First-principles data

rhombohedral FeCo [R-3m, No. 166] by r2SCAN (remark: doubtful: it relaxed to a cell whose proportions differ from the given one's by over 8%) => average volume per atom 12 Å³ per atom [experiment: FeCo (Pm-3m): volume = 11.66 Å³/atom (diffraction)]
rhombohedral YGa5AlN7 [R3m, No. 160], with the lattice vectors of YSc5AlN7 by SCAN => calculated E_g^dir 0.935 eV
tetragonal Ba2Sc2O5 [P4/mmm, No. 123] by mBEEF => hole conductivity effective mass (directional harmonic mean) 1.276 m_0
hexagonal Hf6CoGa2 [P-62m, No. 189], at 12 gigapascals by r2SCAN => reflectivity at 589 nm 48.30 %, refractive index at a wavelength of 589 nm 3.227, extinction coefficient k at 589 nm 2.664, refractive index at a wavelength of 193 nm 1.734, extinction coefficient k at 193 nm 2.277
monoclinic Hg2Tl4SeO [P2/m, No. 10] by r2SCAN (remark: doubtful: it relaxed to a cell whose proportions differ from the given one's by over 8%; without LO-TO splitting) => ω_max(Γ) 234 cm-1
C4HN5 [P21/c], +1% uniaxial strain along [100] by r2SCAN+D3(BJ)-ATM => average volume per atom 12 Å³ per atom [experiment: unstrained C4HN5 (P21/c): volume = 12.52 Å³/atom (110 K, diffraction)]
orthorhombic Sr3LiPd3 [Cmcm, No. 63], [010]–[100] shear strain: +1.8% by HSE06 => DOS near E_F (about ±0.4 eV) 0.351 states/eV per atom, E(ε) − E(0) 0.564 meV atom⁻¹, shear stress component 0.388 GPa
orthorhombic HfO2 [Pbcn, No. 60], +1.5% strain applied along the [001] axis by HSE06 (remark: doubtful: two programs disagree under PBEsol) => hole conductivity effective mass (directional harmonic mean) 1.562 m_0
tetragonal CoB [I4_1/amd, No. 141] by HISS => average volume per atom 7 Å³ per atom [experiment: CoB (Pnma): volume = 7.86 Å³/atom (diffraction)]
rhombohedral BiCrO3 [R3c, No. 161] by vdW-DF-C09 (remark: not the ground state) => highest spin magnetic moment among all atomic sites 2.743 μ_B [experiment: BiCrO3 (C2/c): ordered moment = 2.55 μB (for Cr, by neutron diffraction)]
Ce2Cu2O2TeS [Imma] by PBEsol => highest spin magnetic moment among all atomic sites 0.900 μ_B
Ru6Pt6CuNi3 [Fmm2] by LDA (remark: doubtful: it includes the strain energy of another functional's geometry) => enthalpy of formation 0.1 eV/atom
trigonal MgBi2O6 [P-31m, No. 162] by RPA@r2SCAN => enthalpy of formation -1.3 eV/atom
tetragonal Al3MoRu2 [P4/mmm, No. 123] by PBEsol (remark: without LO-TO splitting) => ω_max(Γ) 362 cm-1
Zr6FeCd5 [Immm], at 4 GPa by r2SCAN => unit-cell parameter a 4.807 Å, b 6.987 Å, unit-cell edge length c 14.23 Å, ρ_calc 8.099 g/cm³, mean NN distance 2.823 Å, shortest Zr–neighbor distance in the first coordination shell 2.664 Å
cubic SmIr3B [Pm-3m, No. 221], (001) plane strained biaxially by +0.75% by PBEsol => average volume per atom 15 Å³ per atom
orthorhombic Ag2CuSbSe4 [Amm2, No. 38] by r2SCAN (remark: doubtful: it includes the strain energy of another functional's geometry) => configurational energy (I-42m ordering taken as zero) 47.02 meV atom⁻¹
Sn4CGe3 [P3m1] by HISS => average volume per atom 25 Å³ per atom
tetragonal UCu2Si2 [P4/nmm, No. 129] by r2SCAN => net spin moment 0.5 μB/atom [experiment: UCu2Si2 (I4/mmm): saturation moment per atom = 0.31 μB (single crystal, 4.2 K, magnetisation)]
orthorhombic AuS2I [C222_1, No. 20] by DD-r2SCANH => calculated E_g^dir 1.313 eV
tetragonal GaVO4 [I4_1/amd, No. 141] by r2SCAN => average volume per atom 12 Å³ per atom
FrCrS2 [R-3m], spins parallel by PBEsol => highest spin magnetic moment among all atomic sites 2.750 μ_B
orthorhombic SrAg2Sn2 [Pmmn, No. 59] by PET-OMat-S (machine-learned potential) => average volume per atom 26 Å³ per atom [experiment: SrAg2Sn2 (I4/mmm): volume = 25.58 Å³/atom (diffraction)]
trigonal CoNiCu9Al [P3m1, No. 156] by r2SCAN => DOS near E_F (about ±0.4 eV) 0.391 states/eV per atom, degree of spin polarisation around E_F -10.58 %, highest spin magnetic moment among all atomic sites 1.888 μ_B